## PtZnCaGe2 in I-4m2, No. 119, Sc_Ca center, site fraction 1/5
HSE06 results
remark: doubtful: it includes the strain energy of another functional's geometry
substitution energy: 0.1 eV

## Nb3AsP2 in Fdd2, (100) surface, 7.1 Å film
PBEsol results
computed band gap: 0.0 eV

## V4CrIr5 in P4/mmm, (101) surface, 10.7 Å film
r²SCAN-L results
work function: 4.4 eV

## GaPd7Ca2P3 in I-4m2, No. 119, v_Pd[0] center (site 3 of 4), supercell of 26 atoms
r²SCAN results
largest shift of a host atom: 0.351 Å

## RhIrW in P21/m, No. 11
r²SCAN results
lattice constant a: 4.774 Å
lattice constant b: 4.354 Å
lattice constant c: 4.793 Å
density: 18.34 g/cm³
mean distance to the nearest neighbour: 2.680 Å
β of the conventional cell: 119.5 °

## BaHg2 in Imma, neutral Hg vacancy, 24-atom cell
BLYP results
density of states within about 0.4 eV of the Fermi level: 0.654 states/eV per atom

## Pd6YCa in P-6m2, No. 187, v_Pd[0] center (site 2 of 2), 24 atoms per supercell, pure elements as reference
MACE-MPA-0 (machine-learned potential) results
formation energy: 1.1 eV

## Hf3Sn5B4N4 in Cm
PET-OMat-S (machine-learned potential) results
remark: doubtful: it relaxed to a cell whose proportions differ from the given one's by over 8%
formation energy: -0.2 eV/atom

## Al2CuAu6 in Fmmm, No. 69, (001) slab, 18.6-Å-thick slab
r²SCAN results
density of states within about 0.2 eV of the Fermi level: 0.277 states/eV per atom

## CuNiScMg in F-43m, No. 216, Cd_Sc center, site fraction 1/8
SG4 results
density of states within about 0.4 eV of the Fermi level: 0.607 states/eV per atom

## Rb5AgO2S in P4/mmm
r²SCAN results
lattice constant a: 5.504 Å
lattice constant c: 9.448 Å
density: 3.476 g/cm³
mean distance to the nearest neighbour: 2.607 Å
mean distance from Rb to its 2 nearest neighbours: 2.770 Å

## BiZnMgSbN4 in Pc, No. 7
MACE-MPA-0+D3(BJ) (machine-learned potential) results
remark: doubtful: it relaxed to a cell whose proportions differ from the given one's by over 8%
bulk modulus: 123 GPa

## Ge7SSe2Te4 in Cm
PBEsol results
computed widest gap near the Fermi level: 0.392 eV
computed gap between filled and empty levels: 0.392 eV

## NbTaLi2O6 in P4mm, No. 99, Mo_Nb center, site fraction 1/4
GW (G₀W₀@r²SCAN) results
computed widest gap near the Fermi level: 1.687 eV
computed gap between filled and empty levels: 1.529 eV

## WTi3O8 in P2, No. 3
vdW-DF-cx results
net magnetic moment: 0.1 μB/atom

## TiNbSb in I4mm
PET-MAD-S 1.6 (machine-learned potential) results
volume: 19 Å³/atom

## MnZr6Si2 in P-62m, No. 189, Bi_Si center, 16.7% Bi doping
HSE06 results
remark: doubtful: the cells may differ in a second way, such as a distortion that only some of them made, so their differences needn't come from the stated change
density of states within about 0.4 eV of the Fermi level: 0.597 states/eV per atom

## Al3PAs2 in Pm, No. 6, v_As[0] center (site 3 of 4), 48 atoms per supercell, pure elements as reference
optB86b-vdW results
remark: doubtful: it includes the strain energy of another functional's geometry
formation energy: 3.9 eV

## Cd2HgSeTe2 in C2, P substituting for Te, 1 in 8
r²SCAN+D3(BJ)-ATM+SOC results
remark: doubtful: it includes the strain energy of another functional's geometry
substitution energy: 1.3 eV

## Ti4Hf2SiGeO16 in Immm, No. 71
PBEsol results
onset of strong absorption (10 per μm): 3.035 eV
reflectance at 589 nm: 21.61 %
refractive index at 589 nm: 2.737
extinction coefficient at 589 nm: 0.004
refractive index at 193 nm: 2.413
extinction coefficient at 193 nm: 1.255

## AgIr2Mg3, (110) surface slab, thickness: approx. 11 Å, indexing: ordered cell
HISS results
work function: 4.3 eV

## Cr2Ag2SiS6 in C2/m, No. 12, (010) slab, 10.2-Å-thick slab
HSE12 results
remark: not the ground state
largest spin moment on one atom: 2.989 μB

## Cu7Ni5 in P3m1, No. 156, Mn_Cu center (site 6 of 7), 14.3% Mn doping
PBEsol+DMFT results
largest lasting moment of a d shell in the paramagnet: 3.150 μB
largest instantaneous moment of a d shell: 3.407 μB

## LaPtPdAl2 in P4/nmm, neutral Pt vacancy, 30-atom cell
PBEsol results
density of states within about 0.4 eV of the Fermi level: 0.718 states/eV per atom

## InAlScYN4 in P2/m, No. 10, Y_Sc[0] center, supercell of 32 atoms
HSE06 results
computed widest gap near the Fermi level: 2.545 eV
computed gap between filled and empty levels: 2.545 eV

## Pd4Fe in I4/m, No. 87
PBEsol results
longitudinal speed of sound in a polycrystal: 5.088 km/s
transverse speed of sound in a polycrystal: 2.497 km/s
elastic Debye temperature: 345.4 K

## CrCu2Se4 in I-42m, No. 121, two-dimensional structure, N = 3 layers
HISS results
computed band gap: 1.2 eV

## Ir2TaZr in P4/mmm, No. 123
PET-OMAD-S (machine-learned potential) results
lowest optical phonon at the zone centre (negative if imaginary): 89.85 cm⁻¹

## GeS in R3m, No. 160, (11-20) slab, 9.4-Å-thick slab
HSE06@PBE results
computed smallest direct gap: 1.268 eV
experiment: bulk GeS (Pnma): smallest direct gap 1.7 eV (single crystal, 20 K, photoreflectance)

## Ca2ZrPbO6 in R3
SevenNet-l3i5 (machine-learned potential) results
elastic constant C44: 54.34 GPa
Poisson's ratio (Hill average): 0.307
longitudinal speed of sound in a polycrystal: 5.916 km/s
transverse speed of sound in a polycrystal: 3.120 km/s
elastic Debye temperature: 429.1 K

## Ta5Zr3C8 in C2/m, No. 12, v_Ta[0] center (site 1 of 3), supercell of 48 atoms
PBEsol results
density of states within about 0.4 eV of the Fermi level: 0.268 states/eV per atom

## Hf3Te2 in I4/mmm, No. 139, Cu_Hf center (13-fold site), site fraction 1/15
rVV10 results
density of states within about 0.4 eV of the Fermi level: 0.615 states/eV per atom